Calculations on BiSrCa (No. 44) (at the lattice parameters of BaSrBi) with DFT (PBEsol) yield a mean distance to the nearest neighbour of 3.505 Å and a mean distance from the Ca site to its first shell of neighbours of 3.638 Å. With DFT (LDA), we obtain for Ga₂Pd₂Sm (No. 139) ((110) biaxial strain, ε∥ = +2%, ε⊥ = 0) a magnetic moment of 1.20 μB per atom. With DFT (PBE), we obtain for AlLu₂ScO₆ (No. 146) a formation energy of -3.41 eV per atom. With DFT (PBEsol), we obtain for HfSr₂GeO₆ (No. 225) (external pressure of 5 GPa) a lattice constant a of 7.811 Å, a density of 7.280 g/cm³ and a mean distance to the nearest neighbour of 2.070 Å. Calculations on AlGa₄AsPSb₃ (No. 8) (uniaxial [001] strain of +1.5%) with PET-MAD-S 1.6+D3(BJ) (machine-learned potential) yield a volume of 25.6 Å³ per atom. With PET-OMAD-S (machine-learned potential), we obtain for AgNb (No. 65) a volume of 16.9 Å³ per atom. Calculations on AlGaInSb₃ (No. 156) (uniaxial [11̄00] strain of -2%) with MS2 (remark: doubtful: the gap is so narrow that the bands may be crossed or inverted) yield a calculated band gap of 0.04 eV. Calculations on WTiO₅ (No. 38) with DFT (PBEsol) yield a density of 5.715 g/cm³, a mean distance to the nearest neighbour of 1.883 Å, a lattice constant a of 3.760 Å, a lattice constant b of 3.801 Å, a lattice constant c of 12.67 Å and a mean distance from the Ti site to its 5 nearest neighbours of 1.933 Å. Calculations on Ti₅TaC₄Si₂ (No. 164) with PBE+SOC yield a density of states within about 0.4 eV of the Fermi level of 0.303 states/eV per atom. With PBE+D3(BJ), we obtain for InSbSe₂Te (No. 160) (remark: doubtful) a hole mass (harmonic mean over directions) of 0.297 m_e. With DFT (r2SCAN), we obtain for VSr₂BaO₅ (No. 140) a largest spin moment on one atom of 0.920 μB. As measured, Pd (Fm-3m) has a volume of 14.75 Å³/atom (diffraction). Calculations on fcc Pd with DFT (r2SCAN) yield a volume of 15.0 Å³ per atom.